First-principles data

1. 2H-MoSe2 (P63/mmc), Bi substituting for Mo, 1 in 8: r2SCAN+D3(BJ) energy of substitution 5.4 eV
2. MgSn3O4 (Amm2): LAK (remark: doubtful: it includes the strain energy of another functional's geometry) formation energy -1.7 eV per atom
3. (001) rock-salt calcium selenide surface, slab thickness = 8.9 Å: DFT (PBE) ionisation energy 4.8 eV
4. MgI2O6 (P3), sheet, 1 layer: SevenNet-0 (machine-learned potential) (remark: doubtful: it includes the strain energy of another functional's geometry) formation energy -0.9 eV per atom
5. (001) rock-salt sodium bromide surface, slab thickness = 12.1 Å: r2SCAN meta-GGA theoretical direct band gap 4.989 eV; vs lab value: bulk NaBr (Fm-3m): optical gap = 6.7 eV (lowest absorption peak)
6. Sb2S3 (R-3m), sheet, 3 layers: SevenNet-l3i5+D3(BJ) (machine-learned potential) cleaving energy 0.4 J/m²
7. In$_{4}$Al$_{2}$Ga$_{2}$S$_{3}$Se$_{5}$ (Pm): PET-OMAD-S+D3(BJ) (machine-learned potential) mean atomic volume 24 Å3/atom
8. SrHfNi2Bi2 (R3m): DFT (PBEsol) formation energy -0.5 eV per atom
9. indium monotelluride (P6$_{3}$/mmc), nanosheet, N = 3 layers: PBEsol+D3 conduction band minimum below the vacuum level 4.0 eV
10. Mo2S3Te, sheet: DFT (PBEsol) formation energy -0.8 eV per atom
11. WGeSi, (100) thin film, with a thickness of about 8 Å: DFT (PBEsol) work function 4.9 eV
12. Hf$_{3}$S$_{4}$Se$_{2}$ (C2/m): PET-MAD-S 1.6+D3(BJ) (machine-learned potential) G$_{VRH}$ 19.88 GPa, Hill Young's modulus E$_{H}$ 48.90 GPa
13. ordered Ta$_{0.5}$Nb$_{0.5}$Te$_{4}$ (P422): LDA (VWN) (remark: doubtful: it includes the strain energy of another functional's geometry) NbTe$_{4}$–TaTe$_{4}$ mixing energy (P4/mcc endmembers as reference) -0.723 meV atom⁻¹
14. IrSi$_{2}$, (111) thin film, thickness ~10 Å, Ge replacing the outermost Si atoms: r2SCAN meta-GGA (remark: doubtful) work function 4.7 eV
15. ordered In$_{0.25}$Ga$_{0.75}$N (P$\bar{4}$3m): PBE+D3(BJ) (remark: doubtful: it includes the strain energy of another functional's geometry) GaN–InN mixing energy (F$\bar{4}$3m endmembers as reference) 39.50 meV atom⁻¹
16. (110) ordered Zr$_{0.5}$Ti$_{0.5}$N surface (P4/mmm), slab thickness = 4.4 Å: MACE-MPA-0 (machine-learned potential) surface energy per unit area 1.4 J/m²